Compound & Space group & System & Method & Remark & Result & expt. \\
\hline
PbLi$_2$GeSe$_2$S$_2$ & Fmm2 & - & DSH & - & computed minimum direct band gap 3.033 eV & - \\
AlGa$_2$NP$_2$ & I-4m2 & under biaxial strain of -1.2% in the (001) plane & rSCAN & - & E$_{strain}$ 2.783 meV per atom; mean biaxial stress (tension positive) -2.144 GPa & - \\
Zr$_3$Hf$_3$C & P1 & - & AM05 & doubtful: it includes the strain energy of another functional's geometry & enthalpy of mixing ΔH$_{mix}$ from the P-31m end members Hf$_6$C and Zr$_6$C 1.409 meV per atom & - \\
FeEu$_2$H$_6$ & Fm-3m & under biaxial strain of +0.5% in the (001) plane & LC-ωPBE & - & total magnetic moment per atom 1.56 μB/atom & - \\
α-ZnP$_2$ & - & under biaxial strain of +2% in the (001) plane & r²SCAN+D3(BJ) & - & computed minimum direct band gap 1.545 eV & unstrained ZnP2 (P43212): smallest direct gap = 2.46 eV (at an unstated temperature) \\
Mo6RhAl & Pm-3 & - & HSE12s & doubtful: the average over energy may be far from the value at the Fermi level itself, and can even change the other way & DOS within ~0.2 eV of E$_F$ 0.620 states/eV per atom & - \\
AlTi & P2$_1$/m & - & r²SCAN+rVV10+SOC & - & atomic volume 15.9 Å³ per atom & - \\
Mg4Pt3AuGa2 & C2 & +2% biaxial strain in the (001) plane & DFT (r2SCAN) & - & minimum optical phonon frequency ω$_{min}$ at the Γ point (imaginary modes negative) 49.27 cm-1 & - \\
Cu$_3$S$_2$ & R32 & - & r²SCAN+SOC & - & computed band gap 0.00 eV & - \\
monoclinic Cu$_2$GeS$_3$ & - & under biaxial strain of +1.5% in the (001) plane & DFT (r2SCAN) & - & a 6.519 Å; unit-cell parameter b 11.38 Å; lattice constant c 6.398 Å; crystallographic density D$_x$ 4.393 g/cm3; ⟨d$_{NN}$⟩ 2.262 Å; smallest first-neighbour distance of germanium 2.223 Å & Cu2GeS3 (Cc): a = 5.3 Å (on the paper's own axes); unstrained Cu2GeS3 (Cc): density = 4.36 g/cm³ \\
InSr$_2$KBr$_6$ & R3 & - & B1WC & - & computed band gap 4.49 eV & - \\
Ti$_3$ZrSi$_4$ & Cm & +2% strain applied along the [100] axis & vdW-DF-cx & - & DOS within ~0.2 eV of E$_F$ 0.381 states/eV per atom; E$_{strain}$ 2.913 meV per atom; axial stress under uniaxial loading (tensile positive) 3.113 GPa & - \\
chalcopyrite MgSiP$_2$ & - & +1% strain applied along the [110] axis & hybrid DFT (HSE06) & - & computed band gap 1.95 eV & unstrained MgSiP2 (chalcopyrite, I-42d): band gap = 2.03 eV (298 K, pseudodirect, E perpendicular to c, photoconductivity) \\
SiSSe & I212121 & - & hybrid DFT (HSE06) & - & computed minimum direct band gap 3.604 eV & - \\
MgTe & R3m & - & PET-OMAD-S (machine-learned potential) & - & Hill shear modulus 10.76 GPa; Hill-averaged Young's modulus 29.48 GPa; C$_{11}$ 52.96 GPa; C$_{12}$ 32.55 GPa; C$_{13}$ 27.28 GPa; C$_{33}$ 58.73 GPa & - \\
CaMgBiH & P4/nmm & - & hybrid DFT (HSE06) & - & atomic volume 22.0 Å³ per atom & - \\
WC-type TaC & - & - & DFT (LDA) & - & atomic volume 11.2 Å³ per atom & TaC (Fm-3m): volume = 11.04 Å³/atom (diffraction) \\
NaC$_2$O$_2$ & C2/m & - & DFT (LDA) & doubtful: it includes the strain energy of another functional's geometry & formation energy -1.12 eV per atom & - \\
LuCaSeS & R3m & - & r²SCAN+SOC & - & formation energy -2.16 eV per atom & - \\
Hf$_2$N$_2$Te & Immm & - & TASK & - & hole conductivity effective mass (directional harmonic mean) 0.689 m_e & - \\
MnAgZnIn & P4mm & - & DFT (r2SCAN) & - & formation energy -0.03 eV per atom & - \\
YAgSn2S4 & P2/m & -1% uniaxial strain along [001] & LAK & - & computed minimum direct band gap 1.129 eV & - \\
GaB$_2$P$_2$Sb & P3m1 & - & DFT (PBEsol) & - & Hill shear modulus 81.17 GPa; Hill-averaged Young's modulus 195.0 GPa; C$_{11}$ 218.1 GPa; C$_{12}$ 54.04 GPa; C$_{13}$ 43.68 GPa; C$_{33}$ 262.0 GPa & - \\
V$_2$WTaS$_8$ & Pmm2 & - & HSE06+D3(BJ) & - & computed band gap 0.00 eV & - \\